monoclinic HSbS₂ (C2/m), +2.4% (010) biaxial strain, out-of-plane dimension fixed | PBEsol+D3(BJ) | total energy per atom referenced to zero strain: 4.347 meV/atom | mean in-plane stress (negative in compression): 1.403 GPa
Ru4Zn2AlGe (P4/mmm) | DFT-PBEsol | mean density of states in a window of roughly ±0.2 eV centred on E_F: 1.035 states/eV per atom | G_Hill: 102.1 GPa | VRH Young's modulus: 265.9 GPa | elastic stiffness constant C11: 384.2 GPa | elastic stiffness constant C12: 109.5 GPa | elastic stiffness constant C13: 179.6 GPa
monoclinic BaPd₂Sn₂ (C2/m), uniaxially strained by +0.8% along [100] | DFT-r2SCAN | longest Pd bond length in the first coordination shell: 2.996 Å | mean lateral strain ε_lat: -0.231 %
diamond cubic Si (Fd-3m) | DFT (LDA) | average volume per atom: 19.8 A^3/atom [experimental value: volume = 20.02 Å³/atom (300 K, diffraction)]
tetragonal Cs₂AuCdI (P4/nmm), at a pressure of 2 GPa | DFT-HSE06 | average volume per atom: 39.4 A^3/atom
monoclinic ordered VI₀.₇₅Br₁.₂₅ (Cm) | r2SCAN+D3(BJ) (remark: not the ground state) | avg. distance from I to its 3 NNs: 2.821 Å | avg. distance from Br to its 3 NNs: 2.655 Å
trigonal PbCdSnS₃ (P3m1) | HISS | theoretical E_g (direct): 1.116 eV | hole effective mass (harmonic mean over directions): 0.443 m₀
D022 VPt₃ (I4/mmm), uniaxially strained by +1.5% along [110] | HSEsol | magnetic moment per atom: 0.29 μ_B/atom [experimental value: unstrained VPt3 (I4/mmm): saturation moment per atom = 0.025 μB (4.2 K, high-field magnetization to 150 kOe)]
tetragonal Ga₂Te₅ (I4/m), +2.4% biaxial strain parallel to (001) | DFT-PBEsol | theoretical E_g (direct): 0.907 eV [experimental value: Ga2Te5 (I4/m): smallest direct gap = 1.36 eV (film, optical absorption corrected for scattering)]
Ti4TaCu3 (P4/mmm) | DFT-PBEsol | mean density of states in a window of roughly ±0.2 eV centred on E_F: 1.287 states/eV per atom
HfTaPdSi2 (Cm) | DFT-HSE06 | mean density of states in a window of roughly ±0.4 eV centred on E_F: 0.247 states/eV per atom | E_mix (ref. Hf₂PdSi₂ and Ta₂PdSi₂, both Immm): -17.08 meV/atom
monoclinic PbSiS₂Se₂ (C2) | WC | electron effective mass m*: 0.52 m₀
As5P3 (P3m1) | rVV10 | lowest zone-center optical phonon frequency (negative if imaginary): 77.43 cm⁻¹
trigonal Li₃CeBi₂ (P-3m1) | TASK | magnetic moment per atom: 0.17 μ_B/atom
tetragonal Al₂Te₅ (I4/m), keeping the In₂Te₅ lattice | vdW-DF3-opt1 | theoretical E_g (direct): 1.407 eV
monoclinic RbTaSCl₄ (C2), +2% biaxial strain parallel to (010) | PBEsol+SOC | theoretical bandgap energy: 2.24 eV
trigonal MgZn₂F₆ (P-31m) | SevenNet-l3i5+D3(BJ) (machine-learned potential) | lowest zone-center optical phonon frequency (negative if imaginary): 73.33 cm⁻¹
tetragonal Ni₅SiAs (P4/mmm) | MACE-MPA-0 (machine-learned potential) | lowest zone-center optical phonon frequency (negative if imaginary): 130.1 cm⁻¹
monoclinic Na₂WO₂F₄ (C2/m) | vdW-DF2 | E_form: -2.73 eV atom⁻¹
tetragonal Pd₆FeCoAg₄ (I4/mmm) | GAM (remark: not the ground state) | E_form: -0.07 eV atom⁻¹
orthorhombic ordered Ga₁.₅Al₀.₅NSb (Cmm2) | DFT-HSE06 | average volume per atom: 18.5 A^3/atom
tetragonal MgSrZn₂O₄ (I-42m) | DFT-PBEsol | E_form: -2.04 eV atom⁻¹
monoclinic CdBiS₂Br (C2/m) | DFT-PBEsol | ω_max(Γ) of the simulation cell: 303.0 cm⁻¹
orthorhombic BaNi₂P₄ (Immm) | PET-OMat-S (machine-learned potential) (remark: doubtful) | E_form: -0.67 eV atom⁻¹